With r2SCAN+U, we obtain for Fe1 O6 Sr2 W1 in I4, tetragonal a maximum local magnetic moment of 3.84 Bohr magnetons, a magnetization of 0.00 T and an E(lowest non-FM order) − E(FM) of -61 meV per magnetic atom. Experimentally, Fe1 O6 Sr2 W1 (P21/c) has an ordered moment of 3.86 μB (for Fe, 10 K, neutron powder diffraction).

Calculations on W3CoB in Cmcm with r2SCAN meta-GGA yield a maximum local magnetic moment of 1.58 Bohr magnetons, a magnetization of 0.33 T, a modulus of the electron spin polarization P(EF) of 27 % and an E(lowest non-FM order) − E(FM) of 12 meV per magnetic atom.

Calculations on Fe1 Si1 U2 in I4/mcm, tetragonal with r2SCAN meta-GGA (remark: the magnetic order is undecided) yield a maximum local magnetic moment of 2.50 Bohr magnetons, a magnetization of 0.49 T and a modulus of the electron spin polarization P(EF) of 49 %.

Calculations on Cd1 Pb1 Ti6 in Amm2, orthorhombic with r2SCAN meta-GGA yield a maximum local magnetic moment of 1.02 Bohr magnetons, a magnetization of 0.00 T, a modulus of the electron spin polarization P(EF) of 0.0 % and an E(lowest non-FM order) − E(FM) of -8 meV per magnetic atom.